DFT results

compound; symmetry; system; functional; remark; result; expt.
monoclinic NaSb2; C2/m; -; DFT-LDA; -; mean density of states in a window of roughly ±0.2 eV centred on EF 0.195 states/eV per atom; -
orthorhombic ordered WSi1.5Ge0.5; Amm2; biaxial ε∥ = +1.6%, (001) plane; GGA-PBEsol; -; "mean density of states in a window of roughly ±0.2 eV centred on EF 0.113 states/eV per atom; E_strained − E_unstrained 10.64 meV/atom; average in-plane normal stress (+ tensile, − compressive) 7.580 GPa"; -
tetragonal CuIn4; I4/mmm; -; RPBE; doubtful: it includes the strain energy of another functional's geometry; formation enthalpy 0.08 eV/atom; -
orthorhombic Zr3NbTi4Si8; Pmm2; -; GGA-PBE; -; formation enthalpy -0.49 eV/atom; -
rhombohedral ordered IrGe0.25Si0.75; R3; fixed Co4GeSi3 cell; DFT-LDA; doubtful; mean density of states in a window of roughly ±0.2 eV centred on EF 0.066 states/eV per atom; -
orthorhombic GaVS4; Cmmm; P = 10 GPa; GGA-PBE; -; theoretical band gap Eg 0.00 eV; -
TaNbAs2O10; Pm; -; PET-MAD-S 1.6 (machine-learned potential); without LO-TO splitting; ω_max(Γ) 944 cm^-1; -
alpha-germanium telluride; R3m; -; r²SCAN; -; V/N 27.9 Å^3/atom; GeTe (Fm-3m): volume = 26.81 Å³/atom (diffraction)
trigonal Cd3SeTe2; P-3m1; -; r²SCAN; -; V/N 26.4 Å^3/atom; -
FeSi-type ruthenium monosilicide; P213; biaxial ε∥ = +0.75%, (001) plane; GGA-PBEsol; -; V/N 13.0 Å^3/atom; -
hexagonal ordered VW0.5Mo0.5S4; P-6m2; biaxial ε∥ = -0.75%, (0001) plane; rev-vdW-DF2; -; "a 3.141 angstrom; c 24.26 angstrom; mass per unit volume 5.113 g/cm^3; average nearest-neighbor distance ⟨dNN⟩ 2.375 angstrom; shortest bond length from V to its first coordination sphere 2.345 angstrom; maximum first-shell V–neighbour separation r_max 2.346 angstrom"; -
tetragonal Gd2CuS4; I4/mmm; -; GGA-PBEsol; -; V/N 19.7 Å^3/atom; -
Pt; Fm-3m; -; DFT-LDA; -; V/N 14.7 Å^3/atom; volume = 15.08 Å³/atom (diffraction)
trigonal YGe2SbTe5; P3m1; -; GGA-PBEsol; doubtful: it includes the strain energy of another functional's geometry; formation enthalpy -0.47 eV/atom; -
rhombohedral ordered Hf1.5Ti1.5N2; R32; P = 8 GPa; r²SCAN; -; volumetric change -3.191 %; -
rhombohedral ordered LiTa0.5Nb0.5O3; R3; -2.25% axial strain along [0001] at fixed cross-section; GGA-PBEsol; -; theoretical smallest valence-to-conduction band gap at the same k-point 3.617 eV; -